Calculated properties

At the r2SCAN+D3(BJ) level, trigonal SrVZnF₆ (P312, no. 149) shows a ΔE_f of -3.3 eV/atom. According to r2SCAN, cubic AgCuSb (F-43m, no. 216) has a ΔE_f of 0.0 eV/atom. At the r2SCAN level, tetragonal LaRu₂SiAs (I4mm, no. 107) shows a ΔE_f of -0.9 eV/atom. At the RPA@r2SCAN level, tetragonal TaVPd₂ (P4mm, no. 99) shows a ΔE_f of -0.3 eV/atom. At the HSE06 level, trigonal In₂AlAs₃ (P3m1, no. 156) (remark: doubtful: it includes the strain energy of another functional's geometry) shows a ΔE_f of -0.4 eV/atom. According to HSE06, rhombohedral MgIn₂TiO₆ (R3, no. 146) has a ΔE_f of -2.3 eV/atom. According to r2SCAN+D3(BJ), monoclinic strontium triarsenide (C2/m, no. 12) has a ΔE_f of -0.7 eV/atom. At the LDA level, tetragonal Hf₂Mo₂C₃ (I4/mmm, no. 139) (remark: doubtful: it includes the strain energy of another functional's geometry) shows a ΔE_f of -0.6 eV/atom. According to RPA@r2SCAN, tetragonal SnCaF₄ (P4/mmm, no. 123) has a ΔE_f of -3.2 eV/atom. At the PBEsol level, orthorhombic CaZn₄SeTe₄ (Imm2, no. 44) shows a ΔE_f of -0.6 eV/atom. Experiment gives BP (F-43m) a formation enthalpy of -115 kJ/mol (give or take 0.024, from β-rhombohedral boron and white phosphorus, at 298 K, by fluorine combustion calorimetry). At the MS2 level, wurtzite boron phosphide shows a ΔE_f of -0.5 eV/atom. According to PET-OMAD-S (machine-learned potential), Hf2TiS2Se4 (C2/m) (remark: doubtful: it includes the strain energy of another functional's geometry) has a ΔE_f of -1.3 eV/atom.